Within PBE, Li4Rh2HgSi (R3m) is found to have a density of states within about 0.2 eV of the Fermi energy of 0.384 states/eV per atom.

HfWSi4 (F222, no. 22) was studied in WC, where its density of states within about 0.2 eV of the Fermi energy equals 0.265 states/eV per atom.

La2AlNiO6 (P4/mmm) was studied in PBEsol, where its density of states within about 0.2 eV of the Fermi energy equals 0.099 states/eV per atom and its spin polarisation of the electronic states near the Fermi level equals 0.53 %.

Within RPBE, zinc-blende GaBi (F-43m, no. 216) is found to have a density of states within about 0.2 eV of the Fermi energy of 0.118 states/eV per atom.

TiW3C2N2 (P3m1) (+1.6% uniaxial strain along [1-100]) was studied in PBEsol, where its density of states within about 0.2 eV of the Fermi energy equals 0.355 states/eV per atom, its strain-induced change in total energy equals 4.031 meV per atom and its σ (uniaxial, tension positive) equals 8.669 GPa.

Within AM05, rhombohedral Bi (R-3m) (+3% uniaxial strain along [1-100], other dimensions held) (remark: doubtful) is found to have a density of states within about 0.2 eV of the Fermi energy of 0.085 states/eV per atom.

TiNbN2 (P4/mmm, no. 123) (-1.6% [001] uniaxial strain) was studied in AM05 (remark: doubtful: the k-mesh, or the interpolation on it, may be too coarse), where its density of states within about 0.2 eV of the Fermi energy equals 0.449 states/eV per atom and its mean Fermi velocity ⟨vF⟩ equals 7.862 10⁵ m/s.

FeB-type TiSi (Pnma, no. 62) (+1% [001] uniaxial strain) was studied in PBEsol, where its density of states within about 0.2 eV of the Fermi energy equals 0.322 states/eV per atom.

RhAl3 (R-3m, no. 166) was studied in PBEsol, where its density of states within about 0.2 eV of the Fermi energy equals 0.455 states/eV per atom and its mean Fermi velocity ⟨vF⟩ equals 5.975 10⁵ m/s.

Within PBEsol, PtSi (P63/mmc, no. 194) is found to have a density of states within about 0.2 eV of the Fermi energy of 0.346 states/eV per atom, a mean Fermi velocity ⟨vF⟩ of 9.004 10⁵ m/s and an energy difference ΔE with respect to the Pnma phase of 106.3 meV per atom.

rock-salt LaS was studied in PBEsol, where its density of states within about 0.2 eV of the Fermi energy equals 0.541 states/eV per atom and its mean Fermi velocity ⟨vF⟩ equals 7.306 10⁵ m/s.

RhCuAl4 (P4/mmm) (at 12 GPa) was studied in PBEsol, where its density of states within about 0.2 eV of the Fermi energy equals 0.421 states/eV per atom.

Within LAK, Ru2CuNi (Pmmm, no. 47) is found to have a density of states within about 0.2 eV of the Fermi energy of 0.999 states/eV per atom and a mean Fermi velocity ⟨vF⟩ of 3.745 10⁵ m/s.

Li2HgBi (F-43m, no. 216) (same cell size and shape as Li2AuBi) was studied in r²SCAN, where its density of states within about 0.2 eV of the Fermi energy equals 0.521 states/eV per atom and its mean Fermi velocity ⟨vF⟩ equals 5.587 10⁵ m/s.

Within r²SCAN, RuPtNi2Ge4 (Pm, no. 6) (biaxial ε∥ = +2.4%, (001) plane) is found to have a density of states within about 0.2 eV of the Fermi energy of 0.286 states/eV per atom.

Within PBEsol, sudburyite (PdSb) (P63/mmc, no. 194) is found to have a density of states within about 0.2 eV of the Fermi energy of 0.466 states/eV per atom.

Within revTPSS, PbRuP2 (R3m) (at 2 GPa) is found to have a density of states within about 0.2 eV of the Fermi energy of 0.627 states/eV per atom and a mean Fermi velocity ⟨vF⟩ of 4.740 10⁵ m/s.

TiNbCN (P3m1) (on the lattice of TiMoCN) was studied in PBEsol, where its density of states within about 0.2 eV of the Fermi energy equals 0.535 states/eV per atom.

B2 RuAl (Pm-3m, no. 221) was studied in PBE, where its density of states within about 0.2 eV of the Fermi energy equals 0.800 states/eV per atom, its mean Fermi velocity ⟨vF⟩ equals 5.504 10⁵ m/s, its Voigt–Reuss–Hill shear modulus equals 107.2 GPa, its E_Hill equals 273.9 GPa, its stiffness matrix element C11 equals 317.9 GPa and its stiffness matrix element C12 equals 148.3 GPa. Experimentally, it has a shear modulus of 106 GPa (polycrystal, experimental column of Table 8) and a Young's modulus of 267 GPa.

PtNiGe2 (Pmn21, no. 31) was studied in r²SCAN+rVV10, where its density of states within about 0.2 eV of the Fermi energy equals 0.318 states/eV per atom.

Pt3NiGeSi3 (Pm, no. 6) (under 5 GPa) was studied in revPBE, where its density of states within about 0.2 eV of the Fermi energy equals 0.268 states/eV per atom.

CoNiSi4 (R-3m, no. 166) (+1.5% [0001] uniaxial strain) was studied in PBE, where its density of states within about 0.2 eV of the Fermi energy equals 0.183 states/eV per atom.

Within r²SCAN+D4, AuBiH4 (Cmmm, no. 65) (under 6 GPa) is found to have a density of states within about 0.2 eV of the Fermi energy of 0.197 states/eV per atom.

Within rev-vdW-DF2, Ru2NbVN4 (Cm, no. 8) (biaxial ε∥ = +2.4%, (001) plane) is found to have a density of states within about 0.2 eV of the Fermi energy of 0.563 states/eV per atom.